We ran PBE on LaLuAl₂O₆ (P3̄m1, trigonal) and found that its density is 6.179 g/cc, its average nearest-neighbour interatomic distance is 1.951 Å, its lattice constant a is 3.545 Å, its c lattice constant is 11.46 Å and its mean bond length between the La site and its 6 nearest neighbours is 2.366 Å. When PbHfSi3O9 (P-6c2) is calculated with r²SCAN, the density is 5.334 g/cc, the average nearest-neighbour interatomic distance is 1.726 Å, the lattice constant a is 6.632 Å, the c lattice constant is 10.04 Å and the mean bond length between the Pb site and its 6 nearest neighbours is 2.659 Å. When LaBiAl₂O₆ (I4̄2m, tetragonal) is calculated with PBE, the density is 7.461 g/cc, the average nearest-neighbour interatomic distance is 2.037 Å, the lattice constant a is 5.371 Å, the c lattice constant is 7.683 Å and the mean bond length between the Bi site and its 4 nearest neighbours is 2.474 Å. When chalcopyrite LiInS2 (I-42d) is calculated with r²SCAN, the density is 3.389 g/cc, the average nearest-neighbour interatomic distance is 2.446 Å, the lattice constant a is 5.699 Å, the c lattice constant is 11.22 Å and the mean bond length between the S site and its 4 nearest neighbours is 2.455 Å. In the lab, LiInS2 (Pna21) shows a density of 3.52 g/cm³ (single crystal, as-grown, yellowish). We ran PBEsol on MnNi (R3̄m, rhombohedral) (remark: doubtful) and found that its density is 9.108 g/cc, its average nearest-neighbour interatomic distance is 2.428 Å, its lattice constant a is 2.428 Å, its c lattice constant is 12.18 Å and its mean bond length between the Mn site and its 12 nearest neighbours is 2.447 Å. When ordered In₀.₅Ga₀.₅N (R3̄m, rhombohedral) is calculated with PBE, the density is 7.744 g/cc, the average nearest-neighbour interatomic distance is 2.217 Å, the lattice constant a is 3.177 Å, the c lattice constant is 15.64 Å and the mean bond length between the In site and its 6 nearest neighbours is 2.323 Å. When ZrNb₄N₅ (I4/mmm, tetragonal) is calculated with LDA, the density is 8.333 g/cc, the average nearest-neighbour interatomic distance is 2.167 Å, the lattice constant a is 3.102 Å, the c lattice constant is 22.07 Å and the mean bond length between the Nb site and its 6 nearest neighbours is 2.204 Å. When MgTiO₃ (P4mm, tetragonal) is calculated with PBE+D3(BJ), the density is 3.203 g/cc, the average nearest-neighbour interatomic distance is 1.881 Å, the lattice constant a is 3.700 Å, the c lattice constant is 4.551 Å and the mean bond length between the Ti site and its 5 nearest neighbours is 1.907 Å. As measured, MgTiO3 (R-3) has a density of 3.85 g/cm³. When InScZnO4 (R3m) is calculated with LDA, the density is 5.607 g/cc, the average nearest-neighbour interatomic distance is 2.009 Å, the lattice constant a is 3.371 Å, the c lattice constant is 26.11 Å and the mean bond length between the Sc site and its 5 nearest neighbours is 2.005 Å. When Nb2MoRu3Si3 (Amm2) is calculated with r²SCAN, the density is 8.541 g/cc, the average nearest-neighbour interatomic distance is 2.498 Å, the lattice constant a is 3.753 Å, the lattice constant b is 10.82 Å, the c lattice constant is 6.409 Å and the mean bond length between the Nb site and its 11 nearest neighbours is 2.813 Å. When PbSn (P4/mmm) is calculated with r²SCAN, the density is 8.733 g/cc, the average nearest-neighbour interatomic distance is 3.106 Å, the lattice constant a is 3.158 Å, the c lattice constant is 6.212 Å and the mean bond length between the Sn site and its 6 nearest neighbours is 3.141 Å. When ilmenite AgSbO₃ (R3̄, rhombohedral) is calculated with r²SCAN, the density is 6.681 g/cc, the average nearest-neighbour interatomic distance is 2.072 Å, the lattice constant a is 5.341 Å, the c lattice constant is 16.76 Å and the mean bond length between the Ag site and its 6 nearest neighbours is 2.536 Å. Measurements on it find a = 5.327 Å (powder, X-ray diffraction). When AuCu3-type YIn₃ (Pm3̄m, cubic) is calculated with PBE, the density is 7.144 g/cc, the average nearest-neighbour interatomic distance is 3.290 Å, the lattice constant a is 4.653 Å and the mean bond length between the Y site and its 12 nearest neighbours is 3.290 Å. Experiment gives it a = 4.592 Å (experimental value quoted from Havinga et al. 1970). We ran PBE on TaC (P6₃mc, hexagonal) and found that its density is 11.36 g/cc, its average nearest-neighbour interatomic distance is 2.086 Å, its lattice constant a is 3.429 Å, its c lattice constant is 22.16 Å and its mean bond length between the Ta site and its 4 nearest neighbours is 2.092 Å. In the lab, TaC (NaCl type, Fm-3m) shows a density of 14.5 g/cm³ (X-ray density). We ran PBEsol on Sc2MgSnO6 (P-6m2) and found that its density is 4.571 g/cc, its average nearest-neighbour interatomic distance is 2.000 Å, its lattice constant a is 3.488 Å, its c lattice constant is 11.34 Å and its mean bond length between the Mg site and its 3 nearest neighbours is 1.989 Å. We ran PBE on AgCuZrS₃ (Cmcm, orthorhombic) and found that its density is 5.289 g/cc, its average nearest-neighbour interatomic distance is 2.450 Å, its lattice constant a is 3.672 Å, its lattice constant b is 12.47 Å, its c lattice constant is 9.838 Å and its mean bond length between the Ag site and its 13 nearest neighbours is 3.196 Å.